| crystal | space group | case | theory | remark | result | observed |
|---|---|---|---|---|---|---|
| NbVC2 | P4/mmm | - | MACE-MPA-0 (machine-learned potential) | - | atomic volume 10.3 A^3/atom | - |
| B2 CoFe | Pm-3m, cubic | - | DFT (PBE) | - | K_0 190 GPa | bulk modulus = 188 GPa (300 K) |
| thallium lead iodide (TlPbI3) | Pm-3m, cubic | in the CsPbI3 lattice | PBE0 | - | calculated lowest direct band-gap energy E_dir 2.705 eV | unstrained TlPbI3 (Cmcm): band gap = 2.3 eV |
| Ge3N4 | I-43d | - | r2SCAN meta-GGA | - | calculated lowest direct band-gap energy E_dir 2.383 eV | - |
| BaAlBO3F2 | P-62c, hexagonal | -1.5% biaxial strain parallel to (0001) | PBE0@PBE | - | calculated lowest direct band-gap energy E_dir 9.279 eV | unstrained BaAlBO3F2 (P-62c): optical gap = 7.52 eV (UV absorption edge) |
| WMoP2I2 | Pmc2_1, orthorhombic | ε = +2% along [001], all other strain components zero | r²SCAN+D3(BJ) | - | DOS near E_F (about ±0.4 eV) 0.550 states/eV per atom; strain-induced change in total energy 3.850 meV/atom; uniaxial stress σ (positive in tension) 2.896 GPa | - |
| zinc metasilicate (ZnSiO3) | Imm2, orthorhombic | -1% axial strain in the [010] direction | PET-OMAD-S (machine-learned potential) | - | strain-induced change in total energy 0.845 meV/atom; uniaxial stress σ (positive in tension) -3.027 GPa | - |
| CaBi2SnO6 | R-3, rhombohedral | +1.5% (0001) biaxial strain, out-of-plane dimension fixed | SCAN | doubtful | hole effective mass (harmonic mean over directions) 3.572 m_0 | - |
| KAlGeO4 | P31c, trigonal | in the KAlSiO4 lattice | r2SCAN meta-GGA | doubtful | hole effective mass (harmonic mean over directions) 2.215 m_0 | - |
| NiAs-type MgTe | P63/mmc | - | PET-OMat-S (machine-learned potential) | - | energy difference ΔE with respect to the wurtzite phase 54.57 meV/atom | - |
| gallium(II) sulfide (GaS) | P6_3/mmc, hexagonal | - | PBE+D3(BJ) | - | DOS near E_F (about ±0.2 eV) 0.284 states/eV per atom; average electron speed at the Fermi level 8.320 10⁵ m/s; Hill-averaged shear modulus G_H 44.56 GPa; Young's modulus E in the Hill approximation 110.6 GPa | - |
| InGaSe2 | P3m1 | -1.5% uniaxial strain along [11-20] | PBEsol+D3(BJ) | - | hole effective mass (harmonic mean over directions) 0.224 m_0; strain-induced change in total energy 1.214 meV/atom; uniaxial stress σ (positive in tension) -1.079 GPa | - |
| CoNi2Cu2 | R-3m | -0.5% biaxial strain in the (10-10) plane | PET-OMat-S (machine-learned potential) | - | strain-induced change in total energy 0.540 meV/atom; half-trace of the in-plane stress tensor (compression negative) -1.552 GPa | - |
| one-dimensional long-period superstructure PdCu3 | P4/mmm, tetragonal | at 3 GPa | vdW-DF-C09 | - | DOS near E_F (about ±0.4 eV) 0.282 states/eV per atom | - |
| Bi4Sb2Te9 | - | 2D form, biaxial in-plane strain ε = +1% | DFT (PBEsol) | - | strain-induced change in total energy 1.424 meV/atom; mean in-plane 2D stress (positive = tensile) 0.700 N/m | - |
| NaLiSe2 | P3m1, trigonal | - | DFT (PBEsol) | - | ρ 3.549 g/cc; nearest-neighbor distance averaged over all atoms 2.654 angstrom; a-axis lattice constant 4.422 angstrom; lattice parameter c 10.38 angstrom; Se-site bond distance averaged over the first neighbor shell 2.458 angstrom | - |
| LiScMn2O4 | Pmmm, orthorhombic | - | DFT (PBEsol) | doubtful: it includes the strain energy of another functional's geometry | formation energy -2.07 eV per atom | - |
| ScInN2 | R-3m, rhombohedral | -1.5% axial strain in the [0001] direction | DFT (PBE) | - | hole effective mass (harmonic mean over directions) 0.417 m_0; strain-induced change in total energy 2.865 meV/atom; uniaxial stress σ (positive in tension) -4.776 GPa | - |
| WMo3S5Se3 | Pm, monoclinic | shear strain of +2.25% between the [010] and [001] directions | PET-OMat-S+D3(BJ) (machine-learned potential) | - | lowest zone-center optical phonon frequency (negative if imaginary) 25.18 1/cm | - |
| WMoS2Se2 | P-6m2, hexagonal | at 2 GPa | PBE+D3(BJ) | - | lowest zone-center optical phonon frequency (negative if imaginary) 39.40 1/cm | - |
| Ir2Sb | Fm-3m, cubic | - | AM05 | without LO-TO splitting | highest optical phonon frequency at Γ 229 1/cm | - |
| GeSn5N8 | Pm, monoclinic | - | SevenNet-0 (machine-learned potential) | without LO-TO splitting | highest optical phonon frequency at Γ 738 1/cm | - |
| Li3AgO3 | P4_2/mnm, tetragonal | - | SevenNet-0 (machine-learned potential) | - | formation energy -1.31 eV per atom | - |
| LiO4Br | - | 2D form | PBE0@PBE | - | VBM depth below vacuum 10.06 eV | - |